triclinic NaAlSi3O8 (space group P1) was studied in r2SCAN meta-GGA, where its atomic volume equals 14.1 Å³ per atom. As measured, NaAlSi3O8 (P-1) has a volume of 12.77 Å³/atom (diffraction).
PbFCl-type barium fluorochloride was studied in r2SCAN meta-GGA, where its volumetric mass density equals 4.53 g/cm3, its decomposition energy (negative if stable) equals -54 meV atom⁻¹ and its E_coh equals 5.04 eV per atom. Experimentally, BaClF (P4/nmm) has a density of 4.51 g/cm³ (tetragonal, 291 K).
monoclinic NaV4O10 (space group P21/c) was studied in r2SCAN+U, where its theoretical minimum direct band gap equals 1.06 eV.
Ru4Os2Cu3 (space group P-3m1) was studied in DFT (PBE), where its formation energy equals 0.04 eV per atom.
Within r2SCAN meta-GGA, Ca3Mn2N2F4 (space group Pmmn) is found to have a largest site-resolved magnetic moment of 3.51 Bohr magnetons, a spontaneous magnetization of 0.00 T and an energy change from FM to the most stable non-FM ordering of -583 meV per magnetic atom.
tetragonal EuCu4P3 (space group P4/mmm) was studied in r2SCAN meta-GGA, where its largest site-resolved magnetic moment equals 6.70 Bohr magnetons, its spontaneous magnetization equals 0.65 T, its unsigned degree of spin polarisation at E_F equals 8 % and its energy change from FM to the most stable non-FM ordering equals 5 meV per magnetic atom.
orthorhombic CaNiSn (space group Pnma) was studied in r2SCAN meta-GGA, where its magnetic moment per atom equals 0.00 μB/atom.
hexagonal ZrVF6 (space group P63/mmc) was studied in r2SCAN+U, where its formation energy equals -3.61 eV per atom.
AlP3O9 (space group P21/c) was studied in r2SCAN meta-GGA, where its ε_∞ equals 2.05.
Within r2SCAN meta-GGA, LiNiFeO4 (space group P2/m) is found to have a formation energy of -1.47 eV per atom.
Within HSE06 hybrid DFT, monoclinic NaLiGeO3 (space group Cc) is found to have a theoretical minimum direct band gap of 5.40 eV.
Within r2SCAN+rVV10, AcBiPo (space group I4/mmm) is found to have a volumetric mass density of 9.82 g/cm3, an E_coh of 4.20 eV per atom and a total density of states (TDOS) at E_F of 0.226 per eV per atom.
Within DFT (PBE), TbAuSi (space group P63/mmc) is found to have a volumetric mass density of 10.12 g/cm3, a decomposition energy (negative if stable) of -67 meV atom⁻¹ and a total density of states (TDOS) at E_F of 0.46 per eV per atom.
RbAu (space group Pm-3n) was studied in DFT (PBE), where its volumetric mass density equals 3.06 g/cm3 and its E_coh equals 2.06 eV per atom. Experiment gives RbAu (CsCl type, Pm-3m) a density of 6.78 g/cm³.
tetragonal RbCuMnS2 (space group I-4m2) was studied in r2SCAN linear response, Monte Carlo, where its AFM transition temperature T_N from linear-response J_ij equals 237 K.
Within DFT (PBE), hexagonal RbNdTe2 (space group P63/mmc) (remark: 4f levels left out) is found to have a theoretical minimum direct band gap of 1.97 eV.